First-principles data

[r2SCAN+U+rVV10] SnMn3Cl8 [R-3m]: volume per atom = 25 Å³ per atom
[r2SCAN] GaMnCa2Se5 [Cmc2_1]: volume per atom = 24 Å³ per atom
[r2SCAN+rVV10] Na2Cu(C5O5)2·6H2O [P-1]: volume per atom = 10 Å³ per atom; vs experiment: volume 10.26 Å³/atom (295 K, diffraction)
[r2SCAN] HoMn6Ge6 [P6/mmm]: volume per atom = 14 Å³ per atom